CsRbS [P63/mmc]
functional: PBEsol
remark: doubtful
hole mass (harmonic mean over directions): 0.693 m_e

Sc4PdHg [P4/mmm]
functional: r2SCAN
volume: 21.6 Å³ per atom

NbNi2 [I4/mmm]
functional: vdW-DF3-opt1
remark: without LO-TO splitting
highest zone-center phonon: 241 cm⁻¹

Co2Zn2Ge [P-3m1], -0.8% uniaxial strain along [11-20]
functional: HSE06
volume: 13.3 Å³ per atom

Ti6GaN [R-3]
functional: PBEsol
formation energy: -0.67 eV per atom

AuLaO2 [P63/mmc]
functional: HSE06
volume: 16.0 Å³ per atom

Ca2AlSbO6 [C2/m]
functional: HLE17
remark: doubtful
hole mass (harmonic mean over directions): 1.825 m_e

MoSi2-type Ti2Pd [I4/mmm], -1.5% biaxial strain in the (100) plane
functional: PBEsol
volume: 15.3 Å³ per atom
expt.: unstrained Ti2Pd (I4/mmm): volume = 16.00 Å³/atom (diffraction)

SrAl2O4 [P21/m]
functional: HSE06
calculated band gap: 6.51 eV
expt.: SrAl2O4 (P21): band gap = 6.5 eV

MoPt2Cu [P4/mmm]
functional: HSE06
density of states within about 0.2 eV of the Fermi level: 0.403 states/eV per atom
mean Fermi velocity: 6.768 10⁵ m/s
shear modulus (Hill average): 116.8 GPa
Young's modulus (Hill average): 300.8 GPa
elastic constant C11: 453.8 GPa
elastic constant C12: 97.02 GPa

GeSi5 [Imm2], uniaxial [010] strain of -0.75%
functional: SOGGA11-X
calculated band gap: 2.65 eV

Ba2LaTaO6 [R-3], biaxial ε∥ = -2.4%, (10-10) plane
functional: HSE06
calculated smallest direct gap: 5.298 eV
energy relative to the unstrained cell: 10.01 meV/atom
mean in-plane stress, positive in tension: -4.610 GPa